Simulation summary

formula; space group; case; functional; volume [Å³ per atom]; observed
cubic RhRuZrMg; F-43m; -; HSE06 hybrid DFT; 15.9; -
tetragonal CuSr₂O₄; I4/mmm; at 8 GPa; HSE06 hybrid DFT; 12.2; -
ZrCo2As2; I4/mmm; -; MACE-MPA-0 (machine-learned potential); 14.9; -
orthorhombic IrCoBaAs₂; F222; -; r2SCAN meta-GGA; 20.5; -
tetragonal Al₂GaPAs₂; I-4m2; +1% uniaxial strain along [001]; r2SCAN meta-GGA; 22.1; -
RbLi2Sb; Fm-3m; -; DFT (PBEsol); 24.5; -
Cu2ZnSnSe3Te; Cm; -2.4% biaxial strain in the (001) plane; HSE06 hybrid DFT; 24.3; -
triclinic Zn₂Ge₂P₂SbAs; P1; +2.4% biaxial strain in the (001) plane; DFT (PBEsol); 22.7; -
hexagonal SnAuPr; P6₃mc; -; PET-OMat-S (machine-learned potential); 25.8; -
tetragonal Sn₂Ru; I4/mcm; -0.8% biaxial strain in the (100) plane; DFT (PBEsol); 19.0; unstrained Sn2Ru (I4/mcm): volume 19.37 Å³/atom (diffraction)
ScAl2Si; I4/mmm; -; DFT (PBEsol); 16.4; -
Al5N2P2As; R3m; -1% uniaxial strain along [1-100]; DFT (PBEsol); 16.4; -
orthorhombic YGeBi; Cmcm; -; PBEsol+U+D3(BJ); 23.6; -
TaWN2; P-6; -; DFT (PBEsol); 11.0; -
Ga2GeS; I-42d; -; MACE-MPA-0 (machine-learned potential); 22.8; -
tetragonal Nb₂Ti₂N₃; I4/mmm; -; r2SCAN meta-GGA; 11.3; -
Ga3AlN2P2; R3m; -; PET-OMat-S (machine-learned potential); 16.0; -
tetragonal GaInAsSb; P4mm; -0.75% biaxial strain in the (001) plane; HSE06 hybrid DFT; 25.7; -
rhombohedral SnPb₃Se₃Te; R3m; -2% biaxial strain in the (0001) plane; r²SCAN+rVV10; 29.1; -
orthorhombic Au₂Pd₃Ca; Cmmm; -; MS-PBEl; 18.8; -
Mg2CdHg4S7; R3m; -; r²SCAN-L; 25.2; -
trigonal K₂H₂IBr₃; P3m1; -; DFT (PBEsol); 37.9; -
SiO2; R32; -; OFR2; 16.0; SiO2 (P3221): volume 12.55 Å³/atom (diffraction)
monoclinic Ca₄PNBr₂; P2/m; -; DFT (PBEsol); 23.0; -
hexagonal AlNbZrC; P-6m2; -; r2SCAN meta-GGA; 15.8; -
tetragonal SrO; P4₂/mnm; -; WC; 22.2; SrO (Fm-3m): volume 17.19 Å³/atom (298 K, diffraction)
tetragonal AlRh₂Mg; P4/mmm; -; r2SCAN meta-GGA; 13.8; -
tetragonal PtS; -; -1% uniaxial strain along [100]; BEEF-vdW; 19.2; unstrained PtS (P42/mmc): volume 18.36 Å³/atom (diffraction)
rhombohedral Zn₅Hg₂STe₆; R3m; -; DFT (PBEsol); 28.4; -
AgAuS; P21/m; -2% biaxial strain in the (100) plane; SevenNet-l3i5+D3(BJ) (machine-learned potential); 22.0; -
MgCu2Sn; P4/mmm; -; r2SCAN meta-GGA; 16.1; -
MgS; F-43m; -; DFT-LDA; 21.9; MgS (Fm-3m): volume 17.61 Å³/atom (diffraction)